Calculated properties

Within DFT-PBE, Be3Fe20C6 (space group Fm-3m) is found to have a lattice constant a of 10.34 Å.

Within DFT-PBEsol, a 2D sheet of TiSnSe4 (biaxial in-plane strain ε = +1.6%) (remark: doubtful) is found to have a density of states within about 0.2 eV of the Fermi level of 0.212 states/eV per atom.

ScSb (space group Fm-3m) (on the lattice of ScBi) was studied in optB88-vdW, where its bulk modulus equals 50 GPa. Experiment gives ScSb (Fm-3m) a bulk modulus of 58 GPa (powder, synchrotron X-ray diffraction under pressure).

Within DFT-PBE, ordered W0.5Mo1.5N (space group Cm) (under biaxial strain of -1.5% in the (001) plane) is found to have a density of states within about 0.4 eV of the Fermi level of 0.616 states/eV per atom, an energy relative to the unstrained cell of 9.061 meV/atom and a mean in-plane stress, positive in tension of -7.422 GPa.

Within DFT-PBE, TiSi2 (space group Fm-3m) is found to have a density of states at the Fermi level of 1.342 states/eV per atom and a mean Fermi velocity of 3.167 10⁵ m/s.

Within PBE+D3(BJ), rutile tin dioxide is found to have an energy relative to the P6222 structure of -500.8 meV/atom.

ZrSiC2 (space group P6_3mc) was studied in DFT-PBE, where its volume equals 13.4 Å³ per atom.

Li8SrMgB4O12 (space group P2/m) was studied in DFT-PBE, where its volume equals 10.1 Å³ per atom.

Within DFT-r2SCAN, RuSi (ruthenium monosilicide) (space group F-43m) (remark: doubtful: it includes the strain energy of another functional's geometry) is found to have an energy relative to the P213 structure of 913.8 meV/atom.

Within WC, a 2D sheet of Sc2BiSbSe4Te2 (remark: doubtful) is found to have an ionization potential of 4.40 eV.

SrFeO2 (space group P4/mmm) (+2.4% biaxial strain parallel to (001), zero out-of-plane strain) was studied in WC, where its density of states within about 0.2 eV of the Fermi level equals 0.496 states/eV per atom, its mean Fermi velocity equals 3.227 10⁵ m/s, its spin polarisation near the Fermi level equals -68.87 %, its largest spin moment on one atom equals 2.806 μB, its energy relative to the unstrained cell equals 14.56 meV/atom and its mean in-plane stress, positive in tension equals 6.759 GPa. Experimentally, SrFeO2 (P4/mmm) has an ordered moment of 3.6 μB (for Fe, at 10 K, by neutron diffraction, on a powder).

Within r2SCAN+rVV10, CuGeO2 (space group P4/nmm) (at the lattice parameters of SnGeO2) is found to have a density of states within about 0.2 eV of the Fermi level of 0.243 states/eV per atom.

Within DFT-HSE06, KBa3Ru2O9 (space group P63/mmc) is found to have a net magnetic moment of 0.33 μB per atom.

Within MACE-MPA-0+D3(BJ) (machine-learned potential), SnSSe (space group P2/m) (uniaxially strained by +1% along [001]) is found to have a volume of 23.9 Å³ per atom.

ordered ZnS0.5Se0.5 (space group P3m1) was studied in DFT-PBEsol, where its volume equals 20.8 Å³ per atom.

rhombohedral BiAlO3 (space group R3c) (-3% biaxial strain parallel to (0001), zero out-of-plane strain) was studied in DFT-PBEsol, where its mean distance to the nearest neighbour equals 1.951 Å, its shortest distance from Al to its first shell of neighbours equals 1.851 Å and its longest distance from Al to its first shell of neighbours equals 1.919 Å.

trigonal tellurium (space group P3_121) (under biaxial strain of +1.5% in the (10-10) plane) was studied in PBEsol+D3, where its energy relative to the unstrained cell equals 3.109 meV/atom and its mean in-plane stress, positive in tension equals 1.091 GPa.

Within rVV10, WPtS2Se2 (space group C2/m) (at 1 GPa) is found to have a volume of 20.8 Å³ per atom.

Within DFT-r2SCAN, TiNb3C2N2 (space group P-6m2) is found to have a bulk modulus of 305 GPa.

ordered MoSe1.5Te0.5 (space group P3m1) was studied in DFT (LDA), where its volume equals 20.9 Å³ per atom.

Within GW (G0W0 from PBE), marcasite-type ruthenium diarsenide (space group Pnnm) (at 4 GPa) is found to have a computed band gap of 0.81 eV. Experiment gives RuAs2 (Pnnm) at ambient pressure a band gap of 0.69 eV (powder, temperature-dependent resistivity).

ordered InP0.5As0.25Sb0.25 (space group Pm) (+1.5% [001] uniaxial strain, lateral dimensions fixed) was studied in DFT-r2SCAN, where its mean distance to the nearest neighbour equals 2.620 Å, its shortest distance from As to its first shell of neighbours equals 2.625 Å and its longest distance from As to its first shell of neighbours equals 2.725 Å.

Within DFT-HSE06, 1T-tin diselenide (+2.25% [11-20] uniaxial strain, lateral dimensions fixed) is found to have a computed smallest direct gap of 1.170 eV. Measurements on unstrained SnSe2 (CdI2 type (C6), P-3m1) find a smallest direct gap of 1.62 eV (direct transition, optical absorption).

Mo3InSe3 (space group P6_3/m) (under biaxial strain of -3% in the (0001) plane) was studied in DFT-PBEsol, where its strain normal to the (0001) plane equals 0.778 %.